Calculated properties

* Ca3Co2O6 (space group R-3c): r²SCAN formation enthalpy -2.37 eV per atom
* Cu2HgSnS4 (space group I-42m): r2SCANh computed band-gap energy 0.59 eV [experiment: band gap = 0.83 eV (powder, UV/Vis/NIR diffuse reflectance)]
* PdSi (space group P2_13), (100) surface plane: BEEF-vdW, on RPBE's structures H adsorption energy (BEEF-vdW) -0.19 eV, CO adsorption energy (BEEF-vdW) -0.57 eV, BEEF-vdW adsorption energy of H relative to that of CO 0.38 eV
* CrFe4 (space group Fmmm), (115) surface plane: r²SCAN surface energy per unit area 2.61 J m-2
* FeV2Se5 (space group Cmcm): rev-vdW-DF2 (remark: the magnetic order is undecided) net spin moment 0.08 μ_B/atom
* CaAu2Al3 (space group C2/m), (11-3) surface: RPBE RPBE adsorption energy of Cl -1.61 eV, OH adsorption energy (RPBE) -1.26 eV, ΔE_Cl* − ΔE_OH* from RPBE -0.357 eV
* alpha-BiNbO4, interstitial Mg: the study of a defect (r2SCAN, against HSE06's band edges) defect formation enthalpy at mid-gap E_F under the growth conditions most favourable to the defect 0.43 eV, interstitial formation energy at mid-gap (elemental reference) -3.35 eV
* aragonite (CaCO3): r²SCAN formation enthalpy -2.43 eV per atom [experiment: formation enthalpy = -1207.1 kJ/mol, or -2.5022 eV/atom (aragonite)]
* Ba4Ir3O10 (space group P21/c): r²SCAN formation enthalpy -1.97 eV per atom
* TaRhAl (space group Pnma): r²SCAN net spin moment 0.00 μ_B/atom
* SrMn7O12 (space group Im-3), (310) surface plane: r²SCAN surface energy per unit area 1.43 J m-2
* Y2CSe (space group P63/mmc), (20-21) surface: r2SCAN+rVV10 surface energy per unit area 1.37 J m-2